Simulation summary

AcHgO6I (P312), -3% biaxial strain in the (0001) plane
functional: PBEsol
V/N: 15.2 Å^3/atom

Ti3Cu2 (I4/mmm, tetragonal), at p = 4 GPa
functional: PET-OMAD-S (machine-learned potential)
V/N: 13.9 Å^3/atom

Al3BP4 (P-4m2)
functional: r2SCAN
V/N: 18.2 Å^3/atom

CaCu2C2 (Fddd)
functional: r2SCAN+SOC
V/N: 12.4 Å^3/atom

BaSrCuO2Se (I4/mmm, tetragonal), +1% (001) biaxial strain
functional: r2SCAN
V/N: 19.3 Å^3/atom

InAl3PAs3 (Pmm2, orthorhombic), -3% [010] uniaxial strain
functional: r2SCAN+D3(BJ)-ATM
V/N: 22.9 Å^3/atom

LiScAuGa (F-43m, cubic)
functional: PBEsol
V/N: 15.9 Å^3/atom

AuGeAs2 (C2/m), at 10 GPa
functional: r2SCAN+SOC
V/N: 18.1 Å^3/atom

K2MgZrS4 (P2/m, monoclinic)
functional: WC
V/N: 22.5 Å^3/atom

LiSbTe2 (P4mm, tetragonal)
functional: PBEsol
V/N: 28.0 Å^3/atom

KNaCu2Se2 (P-3m1, trigonal), -3% (0001) biaxial strain
functional: HSE06
V/N: 21.5 Å^3/atom

SnPbSi (P-3m1, trigonal)
functional: LDA
V/N: 30.9 Å^3/atom

In2AlGaSe4 (P1, triclinic)
functional: r2SCAN
V/N: 27.9 Å^3/atom

AgCu2PS4 (Pmn21, orthorhombic), +0.8% [010] uniaxial strain
functional: PET-MAD-S 1.6+D3(BJ) (machine-learned potential)
V/N: 18.2 Å^3/atom

Zr3Si3N8 (R-3m, rhombohedral)
functional: PET-OMat-S (machine-learned potential)
V/N: 11.1 Å^3/atom

Mg3Zr2 (R-3m, rhombohedral), +3% (0001) biaxial strain
functional: EAM (force field)
V/N: 23.5 Å^3/atom

Ga3AlAsP3 (Pmm2, orthorhombic)
functional: AM05
V/N: 20.8 Å^3/atom

α-quartz SiO2
functional: LDA
V/N: 12.2 Å^3/atom
observed: volume 12.54 Å³/atom (diffraction)

La4Ni2Zn2BC (I4/mmm)
functional: AM05
V/N: 21.0 Å^3/atom

YLuNi2Sb2 (P-4m2, tetragonal), periodic 1/1 multilayer
functional: LDA
V/N: 19.4 Å^3/atom

AgCu6Si (P-6m2)
functional: PBEsol
V/N: 12.1 Å^3/atom

Hf2Pt2TlSb (I-42d, tetragonal)
functional: r2SCAN+D3(BJ)
V/N: 21.3 Å^3/atom

Cd4SnS5 (I4/mmm, tetragonal), at p = 2 GPa
functional: AM05
V/N: 20.1 Å^3/atom

RePt8 (I4/mmm)
functional: HSE06
V/N: 15.0 Å^3/atom

RuCu2Al (F-43m, cubic)
functional: PBEsol
V/N: 12.5 Å^3/atom

zinc-blende HgTe
functional: PBEsol
V/N: 34.5 Å^3/atom
observed: volume 33.85 Å³/atom (diffraction)

SrZrP2O8 (C2/m, monoclinic)
functional: MACE-MPA-0 (machine-learned potential)
V/N: 14.7 Å^3/atom

rock-salt CaO (Fm-3m, cubic), -2% (110) biaxial strain
functional: PBEsol
V/N: 13.2 Å^3/atom
observed: unstrained CaO (Fm-3m): volume 13.95 Å³/atom (298 K, diffraction)

B1 InSe, +2% [001] uniaxial strain
functional: LDA
V/N: 24.1 Å^3/atom

TlGa4AlP6 (P3m1)
functional: LDA
V/N: 21.0 Å^3/atom

Rb2IBrF2 (Cmcm)
functional: HISS
V/N: 28.9 Å^3/atom

SnSiC (P-3m1, trigonal), -1.5% [1-100] uniaxial strain
functional: r2SCAN
V/N: 17.7 Å^3/atom